Simulation summary

Calculations on ScSiTe₃ (P3̄1m, No. 162) with r2SCAN+D3(BJ) yield a lowest q = 0 optical phonon frequency ν_opt (minus sign if imaginary) of 58.31 cm-1.

Calculations on alpha-silicon nitride (P31c, No. 159) ([0001], [112̄0] shear strain component = +6.75%) with PBEsol yield a lowest q = 0 optical phonon frequency ν_opt (minus sign if imaginary) of 189.1 cm-1, a direction-averaged optical dielectric constant of 4.362 and a long-wavelength index of refraction (isotropic average) of 2.088. In experiments on unstrained Si3N4 (P63/m), the electronic permittivity is 4. In experiments on unstrained Si3N4 (α, P31c), the refractive index is 2.1 (single crystal).

Calculations on Au₂B (gold boride) (Pnnm, No. 58) (at the lattice parameters of Pt₂B) with HSE06 yield a lowest q = 0 optical phonon frequency ν_opt (minus sign if imaginary) of -54.44 cm-1.

With r2SCAN, we obtain for intermetallic Sr₄ZnIn (P4/mmm, No. 123) (under uniaxial strain of +1.2% in the [001] direction) a lowest q = 0 optical phonon frequency ν_opt (minus sign if imaginary) of 32.18 cm-1.

With PET-OMat-S (machine-learned potential), we obtain for SrZn₂AlSi (strontium zinc aluminum silicide) (I4mm, No. 107) a lowest q = 0 optical phonon frequency ν_opt (minus sign if imaginary) of 80.36 cm-1.

Calculations on intermetallic NbZn₂ (I4/mmm, No. 139) with rev-vdW-DF2 yield a lowest q = 0 optical phonon frequency ν_opt (minus sign if imaginary) of 148.8 cm-1.

With rVV10, we obtain for Ge₃H₁₂GaN (R3m, No. 160) a lowest q = 0 optical phonon frequency ν_opt (minus sign if imaginary) of -48.03 cm-1.

With GFN1-xTB (tight binding), we obtain for Al4NP2As (Pm) a lowest q = 0 optical phonon frequency ν_opt (minus sign if imaginary) of 66.93 cm-1.

Calculations on SnSi6C (Pm) (-1.5% biaxial strain in the (100) plane) with PET-OMat-S (machine-learned potential) yield a lowest q = 0 optical phonon frequency ν_opt (minus sign if imaginary) of 62.84 cm-1.

With r2SCAN, we obtain for intermetallic NbIr₅ (Cmmm, No. 65) a lowest q = 0 optical phonon frequency ν_opt (minus sign if imaginary) of 115.9 cm-1.

Calculations on fluorite titanium dioxide (Fm3̄m, No. 225) with LDA+U yield a lowest q = 0 optical phonon frequency ν_opt (minus sign if imaginary) of 98.32 cm-1.

With PET-MAD-S 1.6 (machine-learned potential), we obtain for intermetallic Pt₃CuAl₂ (P3m1, No. 156) (+3.6% (0001) biaxial strain, out-of-plane dimension fixed) a lowest q = 0 optical phonon frequency ν_opt (minus sign if imaginary) of 36.55 cm-1.

Calculations on intermetallic PtAg₃ (Pm3̄m, No. 221) (at 2 gigapascals) with SevenNet-l3i5 (machine-learned potential) yield a lowest q = 0 optical phonon frequency ν_opt (minus sign if imaginary) of 116.2 cm-1.

Calculations on lithium oxide (Pnma, No. 62) (under uniaxial strain of +1% in the [010] direction) with PBEsol yield a lowest q = 0 optical phonon frequency ν_opt (minus sign if imaginary) of 155.7 cm-1, a direction-averaged optical dielectric constant of 3.096 and a long-wavelength index of refraction (isotropic average) of 1.760. When unstrained Li2O (Fm-3m) is measured, the electronic permittivity is 2.68 (infrared reflectivity) and the refractive index is 1.64 (at 590 nm).

With rVV10, we obtain for MoN₂F₄ (P1̄, No. 2) (ε = +1.6% along [100], all other strain components zero) a lowest q = 0 optical phonon frequency ν_opt (minus sign if imaginary) of 27.62 cm-1.

With r2SCAN, we obtain for CsH₂N (Cm, No. 8) (biaxial ε∥ = +1%, (100) plane) a lowest q = 0 optical phonon frequency ν_opt (minus sign if imaginary) of 58.83 cm-1, a direction-averaged optical dielectric constant of 2.665 and a long-wavelength index of refraction (isotropic average) of 1.632.

Calculations on WMoVCrC2 (P4mm) (on the lattice of NbMoVCrC2) with HSE06 yield a lowest q = 0 optical phonon frequency ν_opt (minus sign if imaginary) of 122.0 cm-1.

Calculations on GdScO3 (Pnma) (-2% uniaxial strain along [001]) with HSE06 yield a lowest q = 0 optical phonon frequency ν_opt (minus sign if imaginary) of 86.92 cm-1.

With PBEsol, we obtain for intermetallic Nb₅Cu (P4/mmm, No. 123) a lowest q = 0 optical phonon frequency ν_opt (minus sign if imaginary) of 82.74 cm-1.

With PBEsol, we obtain for Nb₃VGa₂C₂ (niobium vanadium gallium carbide) (P3m1, No. 156) a lowest q = 0 optical phonon frequency ν_opt (minus sign if imaginary) of 87.20 cm-1, a phonon-limited basal-plane resistivity at 300 K of 19.13 μΩ-cm, a phonon-limited electrical resistivity ρc at 300 K of 53.46 μΩ-cm, an e-ph coupling constant of 0.361 and an electronic mean free path at T = 300 K of 5.656 nm.

With PBEsol, we obtain for LaYV₂O₈ (lanthanum yttrium vanadium oxide) (I4̄m2, No. 119) (at 12 gigapascals) a lowest q = 0 optical phonon frequency ν_opt (minus sign if imaginary) of -93.55 cm-1, a direction-averaged optical dielectric constant of 4.472, a long-wavelength index of refraction (isotropic average) of 2.115 and a ne − no of 0.197.

Calculations on intermetallic SrHgSn (P6₃mc, No. 186) (under uniaxial strain of +2% in the [0001] direction) with r2SCAN yield a lowest q = 0 optical phonon frequency ν_opt (minus sign if imaginary) of 42.99 cm-1.

Calculations on FrAlS₂ (francium aluminum sulfide) (C2/c, No. 15) (at the lattice parameters of FrGaS₂) with r2SCAN yield a lowest q = 0 optical phonon frequency ν_opt (minus sign if imaginary) of 29.38 cm-1, a direction-averaged optical dielectric constant of 3.325 and a long-wavelength index of refraction (isotropic average) of 1.824.

With r2SCAN, we obtain for InTi₂C (indium titanium carbide) (R3m, No. 160) a lowest q = 0 optical phonon frequency ν_opt (minus sign if imaginary) of 92.67 cm-1.

With PET-OMAD-S (machine-learned potential), we obtain for ScIn₂AlN₄ (scandium indium aluminum nitride) (R3̄m, No. 166) (at 4 gigapascals) a lowest q = 0 optical phonon frequency ν_opt (minus sign if imaginary) of 101.1 cm-1, a κl,avg (300 K) of 9.053 W/m·K, a κ_lat ⊥ c at 300 K of 9.841 W/m·K, a lattice contribution to the c-axis thermal conductivity at 300 K of 7.475 W/m·K and a mean phonon thermal conductivity κph at 300 K, excluding phonon-isotope scattering of 9.060 W/m·K.

Calculations on intermetallic TiZrCrRu (P4mm, No. 99) with r2SCAN yield a lowest q = 0 optical phonon frequency ν_opt (minus sign if imaginary) of 137.6 cm-1.

With PBEsol, we obtain for ScCuSi (P63/mmc) (+1.6% biaxial strain in the (0001) plane) a lowest q = 0 optical phonon frequency ν_opt (minus sign if imaginary) of -174.6 cm-1.

Calculations on intermetallic Ba₆SrCa₂Zn₃ (Cmm2, No. 35) with PBEsol yield a lowest q = 0 optical phonon frequency ν_opt (minus sign if imaginary) of 34.63 cm-1.

Calculations on Cs2Na2Mg4As3P (I4mm) (at 8 GPa) with r2SCAN yield a lowest q = 0 optical phonon frequency ν_opt (minus sign if imaginary) of 63.36 cm-1, a direction-averaged optical dielectric constant of 6.496 and a long-wavelength index of refraction (isotropic average) of 2.549.

Calculations on In₃GaTe₂Se₂ (R3m, No. 160) ([11̄00], [112̄0] shear strain component = +2.25%) with rVV10 yield a lowest q = 0 optical phonon frequency ν_opt (minus sign if imaginary) of 18.33 cm-1.

Calculations on MgBi₂O₆ (magnesium bismuth oxide) (P4₂/mnm, No. 136) with PET-OMat-S+D3(BJ) (machine-learned potential) yield a lowest q = 0 optical phonon frequency ν_opt (minus sign if imaginary) of -123.2 cm-1.

Calculations on MgCoO₂ (magnesium cobalt oxide) (P4/mmm, No. 123) with r2SCAN (remark: not the ground state; doubtful: the run may have ended in a false, metastable or unconverged electronic or spin state) yield a lowest q = 0 optical phonon frequency ν_opt (minus sign if imaginary) of 203.7 cm-1.